Simulation summary

Q: What does PET-OMat-S (machine-learned potential) give for Y3InN4 [Pm-3m]?
A: The highest Γ-point phonon frequency of the simulation cell is 419.9 cm^-1 and the mixing energy relative to YN and InN in the Fm-3m structure is 25.64 meV atom⁻¹.

Task: estimate the MACE-MPA-0 (machine-learned potential) result for Sr2PbO4-type cadmium stannate (010) (film thickness 15.2 Å).
Answer: surface energy γ 0.83 J m-2

Task: estimate the PBEsol result for a neutral Rh-on-Ru antisite in RuRh [R-3m] (32-atom cell).
Answer: average outward breathing displacement of the defect's nearest neighbours 0.007 Å and maximum change in position of a host atom 0.009 Å

Task: estimate the PBE result for the (100) surface of SrAuSi3 [I4mm] (4.5 Å film).
Answer: surface energy γ 0.71 J m-2

Task: estimate the r²SCAN result for neutral lithium at an interstitial site in YLuTa2O8 [P2] (simulation box of 24 atoms).
Answer: total magnetic moment per cell 1 μ_B and highest spin magnetic moment among all atomic sites 0.476 μ_B

Task: estimate the PBE result for Ti2GaAs3 [P-6m2].
Answer: unit-cell parameter a 3.612 Å and unit cell dimension c 10.39 Å

Task: estimate the PBE result for scandium aluminate (ScAlO3) [C2/m].
Answer: volume per atom 11.5 Å^3/atom
In experiments on ScAlO3 (Pnma), the volume is 9.30 Å³/atom (diffraction).

Task: estimate the PBEsol result for VNbO4 (100) [Imm2] (film thickness 7.9 Å).
Answer: surface energy γ 0.57 J m-2

Q: What does PBE0@PBE give for the (110) surface of AlInGaPSb2 [C2221] (11.5 Å film)?
A: The CBM depth below vacuum is 3.06 eV.

Task: estimate the PBEsol result for HfNbCN [P3m1].
Answer: ΔEf -1.21 eV/atom

Task: estimate the PBEsol result for YBi3Se4 [Pm-3m].
Answer: ΔEf -0.51 eV/atom

Q: What does revPBE give for a sheet of chromium oxybromide (CrOBr)?
A: The magnetic moment per atom is 1.00 μ_B/atom.